Mo3S5Te, sheet, +0.5% biaxial strain in its plane
functional: HSE06@PBE
calculated band gap: 2.1 eV

CuInAl (F-43m, no. 216)
functional: SCAN
calculated band gap: 0.0 eV

lead(IV) oxide (PbO2), sheet
functional: GGA-PBE
calculated band gap: 1.3 eV

WMoSi2C4 (P3m1, no. 156), P3m1 order with 20% unlike pairs
functional: AM05
calculated band gap: 0.0 eV

SnBr2 (Pnma), -3.6% biaxial strain in the (001) plane
functional: vdW-DF-C09
calculated band gap: 2.2 eV
lab value: unstrained SnBr2 (Pnma): band gap = 3.5 eV (single crystal, 300 K, optical absorption)

Al8PAs7 (Pm)
functional: HSE
calculated band gap: 2.1 eV

In3PAs2 (C222_1, no. 20)
functional: PBE0
calculated band gap: 1.3 eV
lab value: In3PAs2 (alloy, F-43m): band gap = 0.7 eV (0 K, transmission edge and photoluminescence)

Ba2AsVO6 (Amm2)
functional: GGA-PBE
calculated band gap: 0.0 eV

NbWTi2O8 (Immm, no. 71), +4.5% uniaxial strain along [100]
functional: WC
calculated band gap: 0.0 eV

W2Mo2Se3Te5 (Pm, no. 6)
functional: PBE+D3(BJ)
calculated band gap: 0.0 eV

ZnSe (P4/nmm)
functional: HSE06+D3(BJ)
calculated band gap: 2.6 eV
lab value: ZnSe (F-43m): band gap = 2.6 eV (0 K)

Al3P2As (P3m1, no. 156), +0.5% uniaxial strain along [0001]
functional: GGA-PBE
calculated band gap: 1.4 eV

InAl3P4 (P3m1), +1% biaxial strain in the (11-20) plane
functional: PBEsol0
calculated band gap: 2.7 eV

rock-salt rubidium bromide, at 0.5 GPa
functional: HSE06@PBE
calculated band gap: 5.5 eV
lab value: RbBr (rocksalt, Fm-3m) at ambient pressure: band gap = 7.4 eV

In4AlBN6 (P3m1, no. 156), at 12 GPa
functional: HSE06@PBE
calculated band gap: 1.2 eV

zinc-blende aluminum arsenide (F-43m, no. 216)
functional: HSE
calculated band gap: 2.1 eV
lab value: band gap = 2.16 eV (approximate)